Calculated properties

With r²SCAN, we obtain for tetragonal Ac-Ir-Tl-In compound Ac2IrTl4In4 (P4/mmm, #123) a volume of 28 Å^3/atom.

With r²SCAN, we obtain for orthorhombic potassium copper oxide KCuO2 (Cmcm, #63) a volume of 20 Å^3/atom. In the lab, it shows a volume of 17.39 Å³/atom (diffraction).

Calculations on elpasolite Cs2NaLaBr6 with r²SCAN+rVV10 yield a volume of 38 Å^3/atom.

Calculations on monoclinic LiH3As2O7 (C2/m, #12) with r²SCAN yield a volume of 10 Å^3/atom.

With r²SCAN, we obtain for tetragonal mercury lead selenide Hg24Pb17Se11 (P4/mmm, #123) a volume of 28 Å^3/atom.

With r²SCAN, we obtain for CaPt (Cmcm) a volume of 23 Å^3/atom.

With r²SCAN, we obtain for LiCoAs (F-43m) a volume of 16 Å^3/atom.

With r²SCAN, we obtain for cubic Ti-Ru compound Ti5Ru3 (Im-3m, #229) a volume of 15 Å^3/atom.

Calculations on trigonal La2O2Se (P-3m1, #164) with r²SCAN+rVV10 yield a volume of 21 Å^3/atom. As measured, La2O2Se (P-3m1) has a volume of 20.44 Å³/atom (diffraction).

Calculations on cubic calcium copper cobalt oxide CaCu3Co4O12 (Im-3, #204) with r²SCAN+U yield a volume of 9 Å^3/atom.

Calculations on rhombohedral thallium strontium oxide Tl2Sr2O3 (R-3m, #166) with r²SCAN yield a volume of 20 Å^3/atom.

With r²SCAN, we obtain for hexagonal La-Au-Sn compound LaAuSn (P-6m2, #187) a volume of 26 Å^3/atom.

With r²SCAN, we obtain for rhombohedral NaHSe (R3m, #160) a volume of 19 Å^3/atom.

Calculations on KTi3Bi3Te (R-3m) with r²SCAN yield a volume of 27 Å^3/atom.

With r²SCAN, we obtain for monoclinic rubidium potassium palladium oxide Rb3KPd2O4 (C2, #5) a volume of 17 Å^3/atom.

With r²SCAN+rVV10, we obtain for orthorhombic Sn(NH3)2Br2 (Imm2, #44) a volume of 15 Å^3/atom.

Calculations on Ruddlesden-Popper Sr2SnO4 (I4/mmm, #139) with r²SCAN+rVV10 yield a volume of 15 Å^3/atom.

Calculations on AgBiSCl2 (Cmcm) with HSE06 yield a volume of 25 Å^3/atom. Measurements on it find a volume of 24.02 Å³/atom (diffraction).

With r²SCAN, we obtain for tetragonal sodium copper vanadium oxide NaCu2VO4 (I-42m, #121) a volume of 12 Å^3/atom.

With HSE06+D3, we obtain for orthorhombic cadmium indium chloride CdInCl3 (Pnma, #62) a volume of 28 Å^3/atom.

Calculations on cristobalite-type BAsO4 (I-4, #82) with r²SCAN yield a volume of 11 Å^3/atom. In experiments on it, the volume is 11.26 Å³/atom (diffraction).

With r²SCAN, we obtain for tetragonal niobium beryllium arsenide NbBeAs (P4/nmm, #129) a volume of 16 Å^3/atom.

Calculations on monoclinic zirconium sulfide Zr2S3 (C2/m, #12) with r²SCAN yield a volume of 21 Å^3/atom.

With r²SCAN, we obtain for Hf2PtH2 (I4/mmm) a volume of 13 Å^3/atom.